Computed values

crystal; space group; system; method; remark; result; lab value
NiFe₂Cr; #123; under an applied pressure of 2.5 GPa; DFT (LDA); doubtful; magnetic moment 0.44 μB per atom; -
Cu₄LaBa; #191; keeping the BaLaZn₄ lattice; DFT-r2SCAN; -; "softest optical mode frequency at q = 0 (negative if unstable) 34.66 1/cm; basal-plane ρ_e-ph at room temperature 47.69 micro-ohm cm; c-axis ρ_e-ph at room temperature 325.8 micro-ohm cm; electron-phonon interaction constant lambda 0.828; electronic mean free path ℓ at room temperature 2.782 nm"; -
ZnHgCd₂S₄; #115; -; DFT-PBEsol; -; Θ_D (elastic) 223.5 K; -
InRh₃Mg₂; #65; under uniaxial strain of -2.25% in the [100] direction, other dimensions fixed; PET-OMat-S (machine-learned potential); -; softest optical mode frequency at q = 0 (negative if unstable) 80.24 1/cm; -
PtCaSiGe₂; #107; (110) in-plane biaxial strain of +1.2%; DFT-HSE06; -; theoretical VBM–CBM gap 0.00 eV; -
W₂HgZn₃O₈; #1; [001] axis strained uniaxially by -1.2%; DFT-r2SCAN; -; "softest optical mode frequency at q = 0 (negative if unstable) 29.91 1/cm; average high-frequency dielectric constant 6.347; polarization-averaged long-wavelength refractive index 2.519"; -
Zn₂PdRu; #225; -; DFT-HSE06; -; B_0 174 GPa; -
CdZn₃Mg₂S₂Se₄; #1; -; PET-OMat-S+D3(BJ) (machine-learned potential); -; enthalpy of formation -0.90 eV per atom; -
Ca₄NPTe; #63; keeping the Ca₄NAsTe lattice; DFT-r2SCAN; -; "softest optical mode frequency at q = 0 (negative if unstable) -36.18 1/cm; average high-frequency dielectric constant 6.781; polarization-averaged long-wavelength refractive index 2.604"; -
tetragonal SiS₂; -; +2.25% [110]/[001] shear strain; DFT-r2SCAN; -; theoretical VBM–CBM gap 3.53 eV; -
LaAu3B; Pm-3m; -; DFT-HSE06; -; theoretical VBM–CBM gap 0.00 eV; -
LiCuSc2S4; I-42m; on the lattice of LiCuSc2Se4; DFT-HSE06; -; theoretical minimum direct energy gap 2.814 eV; -
Sn3GeS2Se6; P3m1; -1.2% uniaxial strain along [1-100]; r2SCAN+D3(BJ); -; atomic volume 24.5 Å3/atom; -
wurtzite CdO; -; [11̄00] axis strained uniaxially by +1%; SOGGA; without LO-TO splitting; highest optical phonon frequency at Γ 425 1/cm; unstrained CdO (rocksalt, Fm-3m): highest zone-centre phonon 262 cm⁻¹ (infrared measurements)
Cu₄Sc₃YSi₄; #12; -; BEEF-vdW; doubtful: the cell and its end members may not have kept one structure; enthalpy of mixing ΔH_mix from the P63/mmc end members YCuSi and ScCuSi 8.523 meV/atom; -
TiBe₂; #191; -; RPA@r2SCAN; -; enthalpy of formation -0.16 eV per atom; -
AlCd₂NO₂; #36; -; r2SCAN+D3(BJ); doubtful; static dielectric constant ε_0 9.8; -
SnPbTe2; P4/mmm; -; DFT-PBEsol; -; "density ρ 7.485 g/cm3; mean nearest-neighbour (NN) spacing 3.181 Å; avg. distance from Pb to its 6 NNs 3.182 Å; avg. distance from Sn to its 6 NNs 3.182 Å"; -
Zn₄Be₂Se₄STe; #1; -; DFT-PBEsol; -; B_0 67 GPa; -
RhKSe₂; #160; -; DFT-HSE06; -; atomic volume 22.9 Å3/atom; -
Pt₅Mo; #65; -; SOGGA11; -; enthalpy of formation -0.22 eV per atom; -
BiBaRb; #129; -; PET-OMat-S+D3(BJ) (machine-learned potential); -; atomic volume 52.4 Å3/atom; -
SrBaO₄; #65; under biaxial strain of +1% in the (100) plane, other dimensions fixed; DFT (LDA); without LO-TO splitting; highest optical phonon frequency at Γ 948 1/cm; -
Hf3Rh2Pt; P4/mmm; -; DFT-r2SCAN; -; enthalpy of formation -0.91 eV per atom; -